Simulation summary

## calcite-type ferric borate
revPBE results
length of lattice vector a: 4.688 Å
c-axis lattice parameter: 14.832 Å
experiment: a = 4.626, c = 14.496 Å (calcite structure)

## Sr2(VO)3(SeO3)5 (space group Pnma, orthorhombic)
DFT (LDA) results
length of lattice vector a: 16.032 Å
cell length b: 10.468 Å
c-axis lattice parameter: 8.895 Å
experiment: a = 16.921, b = 10.644, c = 9.059 Å (293 K, diffraction, on the paper's own axes)

## zircon-type BVO
revPBE results
length of lattice vector a: 7.468 Å
c-axis lattice parameter: 6.496 Å
experiment: a = 7.3, c = 6.457 Å (zircon)

## KYbSiS4 (space group P21)
vdW-DF3-opt2 results
length of lattice vector a: 6.388 Å
cell length b: 6.456 Å
c-axis lattice parameter: 8.462 Å
lattice angle β: 108.03 deg
experiment: a = 6.316, b = 6.557, c = 8.571 Å (single crystal, 298 K, single-crystal X-ray diffraction, on the paper's own axes)

## chalcopyrite magnesium silicon phosphide
DFT-r2SCAN results
length of lattice vector a: 5.725 Å
c-axis lattice parameter: 10.178 Å
experiment: a = 5.72, c = 10.11 Å

## hexagonal rhenium diboride (space group P6_3/mmc, hexagonal)
PBE+D3 results
length of lattice vector a: 2.888 Å
c-axis lattice parameter: 7.459 Å
experiment: a = 2.9, c = 7.478 Å (hexagonal, powder)

## Ba8Sn4S15 (space group Pca2_1, orthorhombic)
r2SCAN0 results
length of lattice vector a: 28.845 Å
cell length b: 8.595 Å
c-axis lattice parameter: 25.509 Å

## rock-salt potassium iodide
MS2 results
length of lattice vector a: 7.087 Å
experiment: a = 7.066 Å (single crystal, 298 K, grown from aqueous solution at 1 g)

## jalpaite (Ag3CuS2)
AM05 results
length of lattice vector a: 8.398 Å
c-axis lattice parameter: 11.876 Å
experiment: a = 8.671, c = 11.757 Å (diffraction)

## Ruddlesden-Popper Ba3Zr2S7 (space group P4_2/mnm, tetragonal)
rVV10 results
length of lattice vector a: 7.159 Å
c-axis lattice parameter: 25.482 Å
experiment: a = 7.079, c = 25.437 Å (n=2 Ruddlesden-Popper, with octahedral rotation, single crystal, single-crystal X-ray diffraction)

## CsLu7Se11 (space group Cmce, orthorhombic)
vdW-DF3-opt2 results
length of lattice vector a: 15.805 Å
cell length b: 13.818 Å
c-axis lattice parameter: 19.450 Å
experiment: a = 15.849, b = 13.858, c = 19.509 Å (293 K, diffraction, on the paper's own axes)

## Ag7PbP3S12 (space group P2_1/c, monoclinic)
DFT-PBEsol results
length of lattice vector a: 10.680 Å
cell length b: 9.755 Å
c-axis lattice parameter: 21.001 Å
lattice angle β: 119.01 deg

## 1T-SnSe2 (space group P-3m1)
revPBE+D3 results
length of lattice vector a: 3.825 Å
c-axis lattice parameter: 5.859 Å
experiment: a = 3.81, c = 6.14 Å (single crystal)

## tetragonal thallium monosulfide (space group I4/mcm, tetragonal)
LAK results
length of lattice vector a: 8.089 Å
c-axis lattice parameter: 7.041 Å
experiment: a = 7.77, c = 6.79 Å (TlSe type, polycrystal, X-ray diffraction)

## alpha-titanium (space group P6_3/mmc, hexagonal)
vdW-DF2 results
length of lattice vector a: 2.970 Å
c-axis lattice parameter: 4.704 Å
experiment: a = 2.95, c = 4.683 Å (α, hcp, commercially pure)

## antimony arsenide (space group R3m, rhombohedral)
revPBE results
length of lattice vector a: 4.112 Å
c-axis lattice parameter: 11.408 Å
experiment: a = 4.066, c = 10.889 Å (single crystal, 295 K, single-crystal X-ray diffraction)

## corundum-type vanadium(III) oxide
MS2 results
length of lattice vector a: 5.016 Å
c-axis lattice parameter: 13.852 Å
experiment: a = 4.952, c = 14.005 Å (corundum, 298 K)

## cubic perovskite potassium nickel trifluoride
PBE0 results
length of lattice vector a: 4.028 Å
experiment: a = 4.01 Å (perovskite)

## rock-salt potassium fluoride
r2SCAN+D3 results
length of lattice vector a: 5.284 Å
experiment: a = 5.36 Å (rock salt, X-ray diffraction)

## rhombohedral LaAlO3 (space group R-3c)
r2SCAN+D3 results
length of lattice vector a: 5.350 Å
c-axis lattice parameter: 13.069 Å
experiment: a = 3.778 Å (perovskite, pseudocubic one-formula cell)

## spinel tricobalt tetrasulfide
revTPSS results
length of lattice vector a: 9.321 Å
experiment: a = 9.401 Å (linnaeite, spinel type, 298 K, X-ray diffraction)

## BiCdO2Cl (space group P2_1/m, monoclinic)
DFT-r2SCAN results
length of lattice vector a: 6.122 Å
cell length b: 4.153 Å
c-axis lattice parameter: 7.612 Å
lattice angle β: 100.81 deg
experiment: a = 7.588, b = 4.14, c = 6.059 Å (293 K, powder X-ray diffraction, on the paper's own axes)

## zinc-blende cadmium telluride (space group F-43m, cubic)
B3LYP results
length of lattice vector a: 6.681 Å
experiment: a = 6.477 Å (cubic)

## boron subphosphide (space group R-3m, rhombohedral)
DFT-HSE06 results
length of lattice vector a: 5.966 Å
c-axis lattice parameter: 11.794 Å
experiment: a = 5.984, c = 11.85 Å (rhombohedral, hexagonal axes)

## orthorhombic beryllium silicon nitride
HSEsol results
length of lattice vector a: 4.945 Å
cell length b: 5.708 Å
c-axis lattice parameter: 4.642 Å
experiment: a = 4.977, b = 5.747, c = 4.674 Å (diffraction, on the paper's own axes)

## γ′-Fe4N (space group Pm-3m)
DFT (LDA) results
length of lattice vector a: 3.622 Å
experiment: a = 3.799 Å (γ, powder, in multiphase product, ammonia at 450 C, X-ray diffraction)

## filled skutterudite CeRu4Sb12
BLYP results
length of lattice vector a: 9.581 Å
experiment: a = 9.266 Å (X-ray diffraction)

## Ag2VI3O11 (space group Pbca)
r2SCAN+rVV10 results
length of lattice vector a: 7.051 Å
cell length b: 34.616 Å
c-axis lattice parameter: 7.718 Å

## rock-salt yttrium monosulfide
rev-vdW-DF2 results
length of lattice vector a: 5.501 Å
experiment: a = 5.466 Å

## BaV2O5(SeO3) (space group Pnma)
BEEF-vdW results
length of lattice vector a: 14.251 Å
cell length b: 5.453 Å
c-axis lattice parameter: 9.411 Å
experiment: a = 13.929, b = 5.379, c = 8.985 Å (296 K, diffraction, on the paper's own axes)

## BaLa2ZnO5 (space group I4/mcm, tetragonal)
DFT (LDA) results
length of lattice vector a: 6.774 Å
c-axis lattice parameter: 11.383 Å
experiment: a = 6.91, c = 11.598 Å (tetragonal, x-ray powder Rietveld refinement)

## rhombohedral perovskite cesium germanium tribromide
r2SCAN+rVV10 results
length of lattice vector a: 7.827 Å
c-axis lattice parameter: 9.849 Å
experiment: a = 7.905, c = 9.976 Å (powder X-ray diffraction)